With r2SCAN+rVV10, we obtain for Ge2SSe in R-3m a lowest zone-centre optic mode frequency (negative when imaginary) of -123.7 cm⁻¹. Calculations on Ga6Se5S in Cm with HSE06@PBE yield a theoretical lowest direct bandgap of 1.605 eV. Calculations on monoclinic zirconium(IV) silicate (ZrSiO₄) in P2/c with DFT-PBE (remark: without LO-TO splitting) yield a highest optical phonon frequency at Γ of 890 cm⁻¹. Experimentally, ZrSiO4 (zircon, tetragonal, I41/amd) has a highest zone-centre phonon of 1008 cm⁻¹ (Raman spectroscopy). With DFT-PBE, we obtain for monoclinic Sn₃Ge₄S₇ in C2/m an enthalpy of formation of -0.29 eV per atom. Calculations on hexagonal TiGe in P6₃/mmc with DFT-PBE yield a N(E) within ~0.2 eV of EF of 0.307 states/eV per atom and an average Fermi velocity of 3.103 10⁵ m/s. With DFT-PBEsol, we obtain for FeCoB2 in Pmn21 (-1.5% uniaxial strain along [010]) a longest center-to-vertex distance in the Fe coordination polyhedron of 2.129 Å and a ⟨ε⊥⟩ of 0.506 %. Calculations on cubic Ti₂CaBaO₆ in Fm3̄m with DFT (LDA) yield an average volume per atom of 11.7 Å³ per atom. Calculations on orthorhombic Ni₂FeMn in Pmmm ((010) biaxial strain, ε = -0.75%) with DFT-PBEsol yield a net spin moment of 0.00 Bohr magnetons per atom. With DFT-PBEsol, we obtain for monoclinic ZnCdMg₂Se₄ in Pm an enthalpy of formation of -0.90 eV per atom. With DFT-PBEsol, we obtain for RuCoCu4Al6 in P2/m (at 4.5 GPa) a length of lattice vector a of 4.841 Å, a lattice parameter b of 4.661 Å, a unit-cell parameter c of 6.977 Å, a ρ of 6.079 g/cm3, a mean nearest-neighbour distance of 2.456 Å and a min. Al–1NN distance of 2.345 Å. Calculations on orthorhombic Co₂MoTi₃ in Fmm2 with DFT-PBE yield a length of lattice vector a of 4.952 Å, a lattice parameter b of 8.595 Å, a unit-cell parameter c of 8.106 Å, a ρ of 6.882 g/cm3, a mean nearest-neighbour distance of 2.515 Å and a min. Mo–1NN distance of 2.579 Å. Calculations on orthorhombic Mo₂Nb₃CN₄ in Amm2 (ε_biax = +1.5% in the (001) plane, all other strains zero) with SevenNet-0 (machine-learned potential) yield an energy difference ΔE with respect to the unstrained lattice of 11.29 meV/atom and an average in-plane stress (tensile positive) of 10.73 GPa. With PET-OMat-S (machine-learned potential), we obtain for orthorhombic Mo₂WSi₆ in C222 ((010) biaxial strain, ε = -1%) an average volume per atom of 13.4 Å³ per atom. Calculations on monoclinic V₃FeLi₂O₁₀ in Pm with PBE+U yield a theoretical Eg sampled on the k-grid (possibly larger than the full-zone gap, set to 0 when less than 0.1 eV) of 0.81 eV. With DFT-PBE, we obtain for orthorhombic GeSi₂O₆ in C222 (uniaxial strain ε = +0.8% along [001]) (remark: doubtful: the differences between the cells may be largely numerical noise or rounding) a me* of 0.54 m0. With DFT-PBE, we obtain for orthorhombic ZrHf₃O₈ in Amm2 (shear strain of +2.25% between the [010] and [100] directions) a me* of 0.93 m0. Calculations on trigonal Si₃H in P3̄m1 ((0001) biaxial strain, ε = +2%) with GW (G₀W₀@PBEsol) yield a theoretical lowest direct bandgap of 1.711 eV. Calculations on an atomically thin sheet of NbS₂Cl₂ with DFT-PBEsol yield a theoretical lowest direct bandgap of 1.637 eV. With PW91, we obtain for monoclinic CoPt₃GeSi₃ in Pm (under 16 GPa pressure) a theoretical energy band gap of 0.00 eV. Calculations on tetragonal hafnium zirconate (HfZrO₄) in P4̄m2 (under 12 GPa pressure) with GW (G₀W₀@PBE) yield a theoretical energy band gap of 5.86 eV. Calculations on orthorhombic GeSi₃ in Fmm2 with optB88-vdW yield an enthalpy of formation of 0.13 eV per atom. Calculations on tetragonal SiGe₅N₈ in I4̄ ((001) biaxial strain, ε = +2%) with DFT-PBE yield a theoretical lowest direct bandgap of 1.776 eV. Calculations on trigonal MgPb₂Se₂Te in P3̄m1 (uniaxial strain ε = +0.8% along [0001]) with PET-MAD-S 1.6 (machine-learned potential) yield an average volume per atom of 28.2 Å³ per atom. With DFT-PBE, we obtain for NbLi in Pm-3m a N(E) within ~0.2 eV of EF of 0.663 states/eV per atom and an average Fermi velocity of 4.694 10⁵ m/s.